trigonal MgCdSSe (#156) by PBE+D3(BJ) (remark: doubtful: it includes the strain energy of another functional's geometry) → heat of formation -0.98 eV/atom
rhombohedral AlRu4NbTi2 (#166), biaxially strained by +1.6% in the (11-20) plane, cell otherwise fixed by DFT-PBE → electronic density of states near the Fermi level (within about 0.2 eV) 0.170 states/eV per atom, E_strain 10.32 meV atom⁻¹, average in-plane normal stress (+ tensile, − compressive) 7.447 GPa
monoclinic Li3Fe3Se4 (#8), -3% biaxial strain parallel to (001) by DFT-PBEsol → first-shell Fe bond distance (max.) 2.409 Å, strain perpendicular to the (001) plane 4.431 %
hexagonal WZrN2 (#174), -1.5% biaxial strain parallel to (10-10) by AM05 → electronic density of states near the Fermi level (within about 0.4 eV) 0.150 states/eV per atom, E_strain 9.679 meV atom⁻¹, average in-plane normal stress (+ tensile, − compressive) -9.104 GPa
hexagonal Ge3Si (#186) by DFT-HSE06 → calculated band gap E_g 0.82 eV
delta-HAlO2 (#31) by DFT-r2SCAN (remark: doubtful) → hole conductivity effective mass (directional harmonic mean) 1.215 m0
orthorhombic Ti2Nb2CN3 (#65), -2.25% uniaxial deformation along [001] by revPBE → electronic density of states near the Fermi level (within about 0.2 eV) 0.395 states/eV per atom
Ti2MoVSi4 (Pmm2), +3% biaxial strain in the (010) plane by DFT-PBE → first-shell Ti bond distance (max.) 3.026 Å, strain perpendicular to the (010) plane -2.557 %
tetragonal MoW3O12 (#123) by DFT-PBEsol → V/N 13.8 A^3/atom
VO2 (Pnma) by MACE-MPA-0 (machine-learned potential) (remark: doubtful: it relaxed to a cell whose proportions differ from the given one's by over 8%) → V/N 16.6 A^3/atom; vs observed: VO2 (P21/c): volume = 9.79 Å³/atom (diffraction)
tetragonal Al3LiNi12 (#123) by DFT-PBE → heat of formation -0.32 eV/atom
tetragonal WGeSi (#107) by DFT (LDA) → electronic density of states near the Fermi level (within about 0.2 eV) 0.162 states/eV per atom, Fermi velocity averaged over the Fermi surface 4.793 10⁵ m/s